DFT results

Compound; Space group; System; experiment; Method; Remark; Result
MgSc2N2F2; F-43m, #216; -; -; SevenNet-0 (machine-learned potential); -; "Hill shear modulus 29.99 GPa; E_Hill 81.52 GPa; elastic constant C11 126.2 GPa; elastic constant C12 81.58 GPa; elastic constant C44 36.58 GPa; Hill-averaged Poisson ratio 0.359"
In2AlP3; I-4m2, #119; -; -; GFN1-xTB (tight binding); -; "Hill shear modulus 27.83 GPa; E_Hill 73.74 GPa; elastic constant C11 114.5 GPa; elastic constant C12 41.03 GPa; elastic constant C13 58.02 GPa; elastic constant C33 88.57 GPa"
Zn5HgS6; P3m1; -; -; Stillinger-Weber (force field); -; "Hill shear modulus 22.76 GPa; E_Hill 62.22 GPa; elastic constant C11 106.3 GPa; elastic constant C12 59.33 GPa; elastic constant C13 62.95 GPa; elastic constant C33 120.4 GPa"
LaTaO4; P2/c, #13; -; -; MACE-MPA-0 (machine-learned potential); -; "Hill shear modulus 57.65 GPa; E_Hill 151.3 GPa; Hill-averaged Poisson ratio 0.312; speed of sound (longitudinal, polycrystalline) 5.287 km s⁻¹; S-wave velocity of the polycrystalline material 2.764 km s⁻¹; elastic-constant Debye temperature T_D 381.2 K"
BaZnNF; P4/nmm; -; -; DFT-PBE; -; "Hill shear modulus 23.50 GPa; E_Hill 63.42 GPa; elastic constant C11 104.0 GPa; elastic constant C12 53.83 GPa; elastic constant C13 44.55 GPa"
FePd; P3m1, #156; -; -; MEAM (force field); -; "Hill shear modulus 46.84 GPa; E_Hill 128.9 GPa; elastic constant C11 276.7 GPa; elastic constant C12 165.2 GPa; elastic constant C13 117.8 GPa; elastic constant C33 227.1 GPa"
PbFe2SnO6; P4/mmm, #123; -; -; MACE-MPA-0 (machine-learned potential); -; "Hill shear modulus 40.24 GPa; E_Hill 111.6 GPa; elastic constant C11 202.8 GPa; elastic constant C12 162.1 GPa; elastic constant C13 124.7 GPa; elastic constant C33 243.7 GPa"
Ga5P4As; R3m, #160; -; -; PET-OMat-S (machine-learned potential); -; "Hill shear modulus 47.34 GPa; E_Hill 116.5 GPa; elastic constant C11 142.7 GPa; elastic constant C12 41.58 GPa; elastic constant C13 32.00 GPa; elastic constant C33 152.9 GPa"
AlIn2GaO6; R3, #146; -; -; SevenNet-0 (machine-learned potential); -; "Hill shear modulus 68.42 GPa; E_Hill 181.7 GPa; elastic constant C11 299.8 GPa; elastic constant C12 157.0 GPa; elastic constant C13 112.4 GPa; elastic constant C33 241.6 GPa"
Ba2TiPbO6; Amm2, #38; -; -; MACE-MPA-0 (machine-learned potential); -; "Hill shear modulus 48.27 GPa; E_Hill 121.6 GPa"
TaVMoC3; P3m1, #156; -; -; MACE-MPA-0 (machine-learned potential); -; "Hill shear modulus 162.8 GPa; E_Hill 420.5 GPa; elastic constant C11 541.9 GPa; elastic constant C12 220.3 GPa; elastic constant C13 240.5 GPa; elastic constant C33 544.2 GPa"
zinc-blende SiGe; F-43m; -; -; GFN1-xTB (tight binding); -; "Hill shear modulus 39.03 GPa; E_Hill 100.0 GPa; energy relative to the P3m1 phase 1.26 meV/atom; Hill-averaged Poisson ratio 0.281; empirical Vickers hardness estimate 5.894 GPa"
CrCdTe2; R3m, #160; -; -; PET-OMat-S (machine-learned potential); -; "Hill shear modulus 8.16 GPa; E_Hill 22.85 GPa; elastic constant C11 53.22 GPa; elastic constant C12 33.24 GPa; elastic constant C13 29.49 GPa; elastic constant C33 50.46 GPa"
BiVSe4; P21/m; started as P21; -; PET-OMat-S (machine-learned potential); -; "Hill shear modulus 3.32 GPa; E_Hill 8.26 GPa; energy relative to the Cmcm phase -32.72 meV/atom; Hill-averaged Poisson ratio 0.246; speed of sound (longitudinal, polycrystalline) 1.522 km s⁻¹; S-wave velocity of the polycrystalline material 0.883 km s⁻¹"
Y2HfGeO7; Cm, #8; -; -; MACE-MPA-0 (machine-learned potential); -; "Hill shear modulus 35.91 GPa; E_Hill 97.16 GPa"
Mg3Cd2Zn3Se8; Cmm2, #35; -; -; PET-OMat-S (machine-learned potential); -; "Hill shear modulus 19.49 GPa; E_Hill 51.55 GPa; Hill-averaged Poisson ratio 0.323; speed of sound (longitudinal, polycrystalline) 4.098 km s⁻¹; S-wave velocity of the polycrystalline material 2.096 km s⁻¹; elastic-constant Debye temperature T_D 235.0 K"
HfWSiGeO8; Imm2, #44; -; -; SevenNet-0 (machine-learned potential); -; "Hill shear modulus 86.62 GPa; E_Hill 230.8 GPa; Hill-averaged Poisson ratio 0.333; speed of sound (longitudinal, polycrystalline) 6.693 km s⁻¹; S-wave velocity of the polycrystalline material 3.352 km s⁻¹; elastic-constant Debye temperature T_D 509.5 K"
wurtzite GaSb; -; -; "GaSb (F-43m): shear modulus = 34 GPa (polycrystal, 298 K); GaSb (cubic, F-43m): Young's modulus = 76 GPa (298 K)"; PET-MAD-S 1.6+D3(BJ) (machine-learned potential); -; "Hill shear modulus 31.44 GPa; E_Hill 78.44 GPa; elastic constant C11 97.40 GPa; elastic constant C12 35.09 GPa; elastic constant C13 21.31 GPa; elastic constant C33 115.9 GPa"
KAgN2O4; Cm, #8; -; -; SevenNet-l3i5+D3(BJ) (machine-learned potential); -; "Hill shear modulus 4.51 GPa; E_Hill 12.46 GPa; Hill-averaged Poisson ratio 0.380; speed of sound (longitudinal, polycrystalline) 2.797 km s⁻¹; S-wave velocity of the polycrystalline material 1.229 km s⁻¹; elastic-constant Debye temperature T_D 161.9 K"
CrFeCoNi; Pmm2, #25; -; "CrFeCoNi (Fm-3m): shear modulus = 84 GPa (polycrystal), Young's modulus = 226 GPa; CrFeCoNi (fcc, Fm-3m): Poisson's ratio = 0.28 (polycrystal), longitudinal speed of sound = 5.861 km/s (polycrystal), transverse speed of sound = 3.22 km/s (polycrystal)"; MEAM (force field); -; "Hill shear modulus 52.38 GPa; E_Hill 144.2 GPa; Hill-averaged Poisson ratio 0.377; speed of sound (longitudinal, polycrystalline) 5.680 km s⁻¹; S-wave velocity of the polycrystalline material 2.526 km s⁻¹; elastic-constant Debye temperature T_D 377.0 K"
Pb2SeTe; P4/mmm, #123; pressurized to 1.5 GPa; -; DFT-r2SCAN; -; "Hill shear modulus 29.20 GPa; E_Hill 73.94 GPa; elastic constant C11 90.83 GPa; elastic constant C12 57.12 GPa; elastic constant C13 10.16 GPa"
Ag; -; -; shear modulus = 30 GPa (fcc), Young's modulus = 79 GPa (polycrystal, 291 K, worked, static or longitudinal vibrations), C11 = 124 GPa (A1, single crystal, 298 K, adiabatic), C12 = 93 GPa (single crystal, 300 K), C44 = 45.3 GPa (single crystal, 298 K); SevenNet-l3i5 (machine-learned potential); -; "Hill shear modulus 21.57 GPa; E_Hill 60.08 GPa; elastic constant C11 111.0 GPa; elastic constant C12 84.20 GPa; elastic constant C44 29.69 GPa"
HgS; P63mc, #186; initially P63mc, polymorph 2; -; DFT-PBEsol; -; "Hill shear modulus 15.70 GPa; E_Hill 43.32 GPa; elastic constant C11 82.96 GPa; elastic constant C12 53.21 GPa; elastic constant C13 43.70 GPa; elastic constant C33 91.85 GPa"
PbSi5C6; P3m1, #156; -; -; MACE-MPA-0 (machine-learned potential); -; "Hill shear modulus 117.7 GPa; E_Hill 296.2 GPa; elastic constant C11 390.8 GPa; elastic constant C12 100.5 GPa; elastic constant C13 107.0 GPa; elastic constant C33 432.5 GPa"
LiAsF4; C2/m, #12; -; -; r2SCAN+D3(BJ); -; "Hill shear modulus 18.35 GPa; E_Hill 46.26 GPa; Hill-averaged Poisson ratio 0.260"
Al2PAs; P-4m2, #115; -; -; DFT (LDA); -; "Hill shear modulus 43.79 GPa; E_Hill 111.1 GPa; elastic constant C11 147.3 GPa; elastic constant C12 32.67 GPa; elastic constant C13 60.05 GPa"
L12 MgAg3; -; -; -; optB88-vdW; -; "Hill shear modulus 28.90 GPa; E_Hill 77.80 GPa; elastic constant C11 105.0 GPa; elastic constant C12 73.72 GPa; elastic constant C44 43.51 GPa"
Ni3Cu3Sb2; P-4m2, #115; -; -; MACE-MPA-0 (machine-learned potential); -; "Hill shear modulus 44.72 GPa; E_Hill 120.4 GPa; elastic constant C11 185.4 GPa; elastic constant C12 102.8 GPa; elastic constant C13 102.5 GPa; elastic constant C33 188.9 GPa"
Li2NiSiO4; Fmm2, #42; -; -; rigid-ion Morse (force field); doubtful: it relaxed to a cell whose proportions differ from the given one's by over 8%; "Hill shear modulus 46.66 GPa; E_Hill 124.3 GPa; largest normal-mode wavenumber at the simulation cell's Brillouin-zone center 891.2 1/cm; Hill-averaged Poisson ratio 0.332; speed of sound (longitudinal, polycrystalline) 7.476 km s⁻¹; S-wave velocity of the polycrystalline material 3.748 km s⁻¹"
MnRuPtGa; F-43m, #216; -; -; PET-OMat-S (machine-learned potential); -; "Hill shear modulus 78.99 GPa; E_Hill 207.5 GPa; elastic constant C11 252.3 GPa; elastic constant C12 152.0 GPa; elastic constant C44 107.0 GPa; Hill-averaged Poisson ratio 0.314"
Ge; -; -; shear modulus = 54.8 GPa, Young's modulus = 138 GPa, C11 = 128.9 GPa (single crystal, 300 K), C12 = 48.3 GPa (single crystal, 298 K), C44 = 67.1 GPa (single crystal, 298 K), Poisson's ratio = 0.27 (298 K); GFN1-xTB (tight binding); -; "Hill shear modulus 33.61 GPa; E_Hill 86.80 GPa; elastic constant C11 104.7 GPa; elastic constant C12 51.66 GPa; elastic constant C44 39.40 GPa; Hill-averaged Poisson ratio 0.291"
MnFePtCo9; P3m1, #156; -; -; MACE-MPA-0 (machine-learned potential); -; "Hill shear modulus 83.27 GPa; E_Hill 214.2 GPa; elastic constant C11 313.3 GPa; elastic constant C12 111.7 GPa; elastic constant C13 83.09 GPa; elastic constant C33 320.0 GPa"